Calculated properties

1. titanium trisulphide in P21/m, monoclinic, sheared by +1.5% between the [010] and [001] axes: r²SCAN50 calculated E_gap 3.52 eV; vs observed: unstrained TiS3 (P21/m): band gap 1.3 eV
2. W2Ti in Cmcm, orthorhombic, in the W2Mo lattice: PBEsol calculated E_gap 0.00 eV
3. Ti5CuNi2 in P42/mmc, tetragonal: r2SCAN calculated E_gap 0.00 eV
4. InGaS3 in Cmc21, +0.5% uniaxial strain along [001]: rev-vdW-DF2 calculated E_gap 1.49 eV; vs observed: unstrained InGaS3 (P61): band gap 2.73 eV (imaging spectroscopic ellipsometry)
5. SrAu2Ga2 in P4/nmm, tetragonal, P = 3 GPa: HSEsol+SOC calculated E_gap 0.00 eV
6. Y2FeCoGe4 in C2, +2.25% biaxial strain in the (001) plane, other dimensions held: HISS calculated E_gap 0.00 eV
7. rhombohedral Lu6MoO12 in R-3, -3% uniaxial strain along [0001], other dimensions held: HSE06 calculated E_gap 3.29 eV
8. Hf4ZrRh in P4/mmm, tetragonal, uniaxial strain ε = +0.5% along [001]: r2SCAN calculated E_gap 0.00 eV
9. Zr3TiO8 in P-43m, cubic, +2.4% equibiaxial strain in (001), other strain components zero: DD-r²SCANH calculated E_gap 5.42 eV
10. β-divanadium pentoxide, +2% equibiaxial strain in (001), other strain components zero: rev-vdW-DF2 calculated E_gap 1.31 eV; vs observed: unstrained V2O5 (Pmmn): optical gap 2.31 eV (powder, diffuse reflectance)
11. BaCaNH in P63mc, hexagonal: r2SCAN calculated E_gap 2.08 eV
12. AgPd2Sn4 in R-3m: HSE06 calculated E_gap 0.00 eV